1. monoclinic PbSnGe₂Se₄ in Pm: rVV10 formation energy from the elements -0.4 eV per atom
2. orthorhombic HgAgTeI in Pmma: GGA-PBEsol formation energy from the elements -0.2 eV per atom
3. orthorhombic AgCa in Cmcm: GGA-PBEsol formation energy from the elements -0.3 eV per atom; vs lab value: formation enthalpy -56 kJ/mol (by solution calorimetry)
4. anti-CdCl2-type diyttrium carbide: PET-OMAD-S (machine-learned potential) formation energy from the elements -0.3 eV per atom
5. 3R-Nb₂CS₂: r2SCAN+D3(BJ) formation energy from the elements -1.1 eV per atom
6. tetragonal Hf₃C₂N in I4/mmm: GGA-PBE (remark: doubtful: it includes the strain energy of another functional's geometry) formation energy from the elements -1.3 eV per atom
7. tetragonal copper aluminum ditelluride in I4̄2d: PET-OMat-S+D3(BJ) (machine-learned potential) formation energy from the elements -0.3 eV per atom
8. tetragonal Hf₂CaSrO₆ in I4̄2m: GGA-PBE formation energy from the elements -3.4 eV per atom
9. tetragonal Al₅N₃As₂ in I4̄m2: GGA-PBE formation energy from the elements -0.7 eV per atom
10. Fe2Ni in Cmme: PET-OMat-S (machine-learned potential) formation energy from the elements 0.0 eV per atom
11. monoclinic La₂SrS₂Se₂ in Cc: GGA-PBEsol formation energy from the elements -2.2 eV per atom
12. cristobalite silica in P4₁2₁2: GGA-PBE formation energy from the elements -2.6 eV per atom; vs lab value: formation enthalpy -909 kJ/mol (α-cristobalite, 298 K)
13. cubic W₃Ag₄Ta in Im3̄m: PET-OMat-S (machine-learned potential) formation energy from the elements 1.0 eV per atom
14. AuGa in Pnma: GGA-PBEsol formation energy from the elements -0.3 eV per atom
15. monoclinic VWS₄ in C2/m, nanosheet, 1 layer: PBE+D3(BJ) formation energy from the elements -0.9 eV per atom
16. orthorhombic ordered W₀.₈Mo₀.₂ in Fmmm: PET-OMAD-S (machine-learned potential) formation energy from the elements 0.0 eV per atom
17. Ti3CN2 in P-3m1: GGA-PBE formation energy from the elements -1.5 eV per atom
18. rock-salt thorium monoantimonide: DFT-LDA (remark: doubtful: it includes the strain energy of another functional's geometry) formation energy from the elements -0.9 eV per atom
19. hexagonal Zn₄KAsO₃ in P6̄m2: GGA-PBE formation energy from the elements -0.9 eV per atom
20. orthorhombic PdW₃Ge₂Si₃ in Fmm2: TPSS (remark: doubtful: it includes the strain energy of another functional's geometry) formation energy from the elements 0.0 eV per atom
21. tetragonal VScSr₂O₆ in I4/m: PW91 formation energy from the elements -3.2 eV per atom
22. Mo4Se7S in R3m: r2SCAN+D3(BJ) formation energy from the elements -0.8 eV per atom
23. cubic ordered Zn₀.₇₅Cd₀.₂₅Se in P4̄3m: PET-OMAD-S+D3(BJ) (machine-learned potential) formation energy from the elements -0.6 eV per atom
24. rhombohedral YScLaSbO₆ in R3: SevenNet-0 (machine-learned potential) formation energy from the elements -2.9 eV per atom